First-principles data

Sn2Pd (space group I4/mmm) by rev-vdW-DF2 => ρ 8.662 g/cm³, mean nearest-neighbor separation 2.885 angstrom, unit cell dimension a 3.252 angstrom, c 12.47 angstrom, ⟨d_NN⟩ (Sn site, 4-fold coordination) 2.885 angstrom
Ge2Sc2O5 (space group P-3m1, no. 164) by rVV10 => average volume per atom 13.3 A^3/atom
BAlAs2 (space group P3m1, no. 156) by WC => theoretical lowest direct band-gap energy E_dir 0.253 eV
HGaO2 (space group Pa-3) by PBE => relative total energy (Pmn21 phase taken as zero) 101.8 meV/atom
ZnSiS3 (space group Cc, no. 9), -1.5% strain applied along the [001] axis by SevenNet-l3i5 (machine-learned potential) => ΔE vs. the undeformed cell 0.946 meV/atom, uniaxial tensile stress (negative in compression) -0.918 GPa
Cd7S6Se (space group R3m) by MS2 (remark: doubtful: it includes the strain energy of another functional's geometry) => formation energy from the elements -0.60 eV atom⁻¹
WSSe, two-dimensional structure by r2SCAN => conduction band minimum below the vacuum level 3.79 eV
molybdenum sulfide MoS2, two-dimensional structure by LDA => minimum optical phonon frequency ω_min at the Γ point (imaginary modes negative) 288.7 cm-1
calcium zirconium cadmium antimonide CaZrCd4Sb4 (space group P2/m, no. 10), -0.5% isotropic strain within the (001) plane by PBEsol => ΔE vs. the undeformed cell 0.411 meV/atom, mean biaxial stress (tension positive) -0.368 GPa
rhombohedral LiNiO2 by HSE03 => theoretical energy band gap 0.00 eV; vs measured: band gap = 0.4 eV (powder)
alpha-SnSe by HSE06 => theoretical lowest direct band-gap energy E_dir 1.294 eV; vs measured: smallest direct gap = 1.07 eV (orthorhombic (GeS-type, Pnma), single crystal, 20 K, photoreflectance)
α-CsPbBr3 by PBE => incompressibility 19 GPa; vs measured: CsPbBr3 (orange 3D perovskite, Pnma): bulk modulus = 15 GPa (single crystal, high-pressure single-crystal XRD)
HfNb2CN2 (space group P3m1, no. 156), -2% isotropic strain within the (11-20) plane by r2SCAN => strain component in the direction normal to (11-20) 1.577 %
Li2SiO3 (space group Cmc2_1, no. 36), -1.2% isotropic strain within the (001) plane by PBE0@PBE => theoretical energy band gap 8.06 eV
In2AlN3 (space group P3m1), +2% biaxial strain in the (0001) plane by PBE => reciprocal of the direction-averaged inverse hole effective mass 0.209 m_e, ΔE vs. the undeformed cell 8.632 meV/atom, mean biaxial stress (tension positive) 5.067 GPa
MgAl2CGe (space group P3m1), at 3 GPa by TPSS => average volume per atom 15.1 A^3/atom
gallium aluminum nitride GaAlN2 (space group P3m1, no. 156) by GLLB-SC => reciprocal of the direction-averaged inverse hole effective mass 0.708 m_e
SbGaS2Te (space group Imm2, no. 44) by PBEsol => average volume per atom 29.0 A^3/atom
1:2 ordered perovskite Ba3MgNb2O9, under 2.5 GPa by PBEsol => conduction-band effective mass 0.72 m_e
hafnium zirconium nitride HfZrN2 (space group P4/mmm, no. 123) by SCAN => formation energy from the elements -1.98 eV atom⁻¹
Mg-Tb-Co compound Mg7Tb13Co4 (space group R3m, no. 160) by PBE => average volume per atom 25.4 A^3/atom
Ge2Si3 (space group Imm2), -0.5% uniaxial strain along [001] by SCAN => theoretical lowest direct band-gap energy E_dir 0.579 eV
tungsten chromium nitride W3CrN4 (space group P3m1, no. 156) by PBEsol => N(E) within ~0.2 eV of E_F 0.546 states/eV per atom, degree of spin polarisation around E_F 9.52 %, largest atomic spin magnetic moment 1.470 μB
CuAu-ordered InGaSb2 (space group P-4m2), +2% uniaxial strain along [110] by PBE => average volume per atom 33.2 A^3/atom